First-principles data

Crystal, Symmetry, System, Theory, Remark, Result, experiment
InGaZnO4, R3m, "+1.6% biaxial strain in the (0001) plane, other dimensions held", DFT-PBE, -, calculated band-gap energy 1.02 eV, "unstrained InGaZnO4 (R-3m): band gap = 3.27 eV (powder, optical gap)"
ScGaAl2N4, P3m1, -, DFT-PBEsol, -, static dielectric constant 10.7, -
YSc4Al2N7, I4mm, ε_biax = -2.4% in the (100) plane, DFT (LDA), -, calculated band-gap energy 0.00 eV, -
HfZrS4, P2/m, -, WC, -, hole conductivity effective mass (directional harmonic mean) 0.615 mₑ, -
LiFeZr2O6, Amm2, -, DFT-PBEsol, not the ground state, density 4.111 g/cm3; average nearest-neighbour interatomic distance 1.940 Å; a-axis length 8.009 Å; lattice constant b 5.592 Å; unit cell dimension c 6.156 Å; average distance from the Li site to its 7 nearest neighbors 2.636 Å, -
ZrVP, Pnma, -, DFT-PBE, -, maximum local spin moment 0.000 μ_B, -
vanadium ditelluride, -, sheet, DFT-PBEsol, -, spin polarization P close to the Fermi level -21.75 %, -
SnGe4SeTe4, R3m, ε_biax = +1.2% in the (0001) plane, rev-vdW-DF2, -, calculated min. direct gap 0.538 eV, -
GaAl7As8, P-4m2, ε_biax = +1% in the (001) plane, PET-OMat-S+D3(BJ) (machine-learned potential), -, V/N 23.0 Å^3/atom, -
CaAl2HfO6, P4/mmm, -, DFT-r2SCAN, -, m_e* 0.60 mₑ, -
C15 SrRh2, -, -, revPBE, -, formation energy from the elements -0.23 eV/atom, -
InVO3, R3c, -3.6% [0001] uniaxial strain, DFT-PBEsol, -, a-axis length 5.344 Å; unit cell dimension c 13.15 Å; density 6.548 g/cm3; average nearest-neighbour interatomic distance 1.999 Å; minimum first-shell distance around O 1.970 Å; longest O–X distance (X = first-shell neighbor) 2.354 Å, -
HfSiGe2, P-4m2, -, DFT-PBEsol, -, density of electronic states g(E) within roughly 0.2 eV on either side of the Fermi level 0.539 states/eV per atom; ⟨v_F⟩ 3.137 10⁵ m/s, -
Ga2Al3As5, I-4m2, -, DFT-PBE, -, wavenumber of the lowest-lying optical phonon at the Brillouin zone centre (negative if imaginary) 55.68 cm^-1, -
CdZnTe2, P63mc, -, PET-OMat-S (machine-learned potential), -, formation energy from the elements -0.45 eV/atom, -
In2NP, P4/mmm, -, PET-MAD-S 1.6 (machine-learned potential), -, V/N 16.8 Å^3/atom, -
NbW2TiO8, Cmmm, -, DFT-PBE, -, V/N 11.4 Å^3/atom, -
TaMo3S8, Pmm2, -0.8% [001] uniaxial strain, r2SCAN+D3(BJ), -, a-axis length 3.220 Å; lattice constant b 12.21 Å; unit cell dimension c 5.525 Å; density 5.543 g/cm3; average nearest-neighbour interatomic distance 2.407 Å; minimum first-shell distance around Ta 2.430 Å, -
magnesium metatitanate, C2/c, -, SevenNet-0 (machine-learned potential), without LO-TO splitting, top zone-centre optical mode 821 cm^-1, "MgTiO3 (R-3): highest zone-centre phonon = 714 cm⁻¹ (powder, 293 K, Raman spectroscopy)"
octalithium plumbate, R-3, "(11-20)-plane biaxial strain: -3%, cell clamped out of plane", DFT-PBEsol, doubtful, hole conductivity effective mass (directional harmonic mean) 1.375 mₑ, -
CsCuO2, Cmcm, ε_biax = +1.5% in the (001) plane, DFT-HSE06, -, calculated band-gap energy 2.98 eV, -
Ag3Cu3Sn2, Pmm2, -, DFT-PBEsol, -, V/N 16.1 Å^3/atom, -
wurtzite gallium antimonide, -, ε_biax = +2.4% in the (0001) plane, DFT-PBE, -, "ΔE vs. the undeformed cell 10.20 meV atom⁻¹; average in-plane normal stress (+ tensile, − compressive) 2.165 GPa", -
Cu2AlGaO4, Imm2, -, DFT-PBEsol, doubtful, hole conductivity effective mass (directional harmonic mean) 2.216 mₑ, -
Nb3TaO8, C222, -, DFT-PBEsol, -, longest O–X distance (X = first-shell neighbor) 2.197 Å, -
β-cuprous mercuric iodide, I-42m, "uniaxially strained by +2.4% along [110], zero transverse strain", PET-MAD-S 1.6+D3(BJ) (machine-learned potential), -, "ΔE vs. the undeformed cell 2.686 meV atom⁻¹; σ (uniaxial, tension positive) 1.068 GPa", -
fluorite-type CoSi2, Fm-3m, -, DFT-PBE, doubtful: it includes the strain energy of another functional's geometry, formation energy from the elements -0.44 eV/atom, formation enthalpy = -24.6 kcal/mol (298 K)
β-GaS, P63/mmc, -1.5% biaxial strain in the (0001) plane, r2SCAN+rVV10, -, calculated band-gap energy 1.91 eV, "unstrained GaS (beta polytype, hexagonal, P63/mmc): band gap = 2.59 eV (77 K)"
Ga2InN3, R3, "+1.6% uniaxial strain along [0001], other dimensions held", GFN1-xTB (tight binding), -, "ΔE vs. the undeformed cell 1.972 meV atom⁻¹; σ (uniaxial, tension positive) 2.724 GPa", -
PbSrZr2O6, P4/mmm, -, DFT-PBEsol, -, formation energy from the elements -2.94 eV/atom, -
Zn4SnGeSi2N8, P1, "uniaxially strained by -3% along [100], zero transverse strain", DFT-PBE, -, m_e* 0.23 mₑ, -
WNi2Al, Fm-3m, keeping the WRu2Al lattice, DFT-PBE, -, density of electronic states g(E) within roughly 0.2 eV on either side of the Fermi level 0.768 states/eV per atom; ⟨v_F⟩ 3.341 10⁵ m/s; maximum local spin moment 0.000 μ_B, -